Computed values

Formula, Symmetry, System, Functional, Remark, Result, experimental value
PdSn3, #59, (001)-plane biaxial strain: +1%, DFT (r2SCAN), -, calculated band gap 0.00 eV, -
ordered PbS0.5Te0.5, #166, "R-3m ordering, 38% unlike pairs", DFT-LDA, doubtful: it includes the strain energy of another functional's geometry, energy relative to the R-3m order with 25% unlike pairs -0.299 meV/atom, -
perovskite ferrous titanate, #62, -, DFT (r2SCAN), not the ground state, volume 10.0 Å³ per atom, FeTiO3 (R-3): volume 10.53 Å³/atom (diffraction)
Ti2TaNbCo12, #123, uniaxial [100] strain of +0.8%, SevenNet-0 (machine-learned potential), -, volume 11.9 Å³ per atom, -
Sr2TaNbN2O4, #100, -, DFT (PBEsol), -, volume 13.0 Å³ per atom, -
MgGeN2 (magnesium germanium nitride), #166, "uniaxial [1-100] strain of +1%, laterally clamped", PET-OMat-S+D3(BJ) (machine-learned potential), -, "energy relative to the unstrained cell 1.251 meV/atom; uniaxial stress, positive in tension 4.226 GPa", -
Ta5WV4, #123, -, MACE-MPA-0 (machine-learned potential), -, lowest optical phonon at the zone centre (negative if imaginary) 32.40 cm⁻¹, -
Fe3Ni7, #12, -, DFT (PBEsol), -, volume 10.7 Å³ per atom, -
CuAgSb2N4, #82, -, MACE-MPA-0 (machine-learned potential), -, shear modulus (Hill average) 14.01 GPa; Young's modulus (Hill average) 40.22 GPa; elastic constant C11 120.0 GPa; elastic constant C12 104.8 GPa; elastic constant C13 93.64 GPa; elastic constant C33 116.0 GPa, -
In4AlP3Sb2, #44, -, DFT (PBEsol), -, lowest optical phonon at the zone centre (negative if imaginary) 30.90 cm⁻¹, -
K4CdZnSn2, Cm, -, DFT (r2SCAN), doubtful: the gap is so narrow that the bands may be inverted, mean electron mass 0.61 electron masses, -
Fe3Ni5, #123, external pressure of 6 GPa, DFT (r2SCAN), -, net moment 1.46 μB per atom, -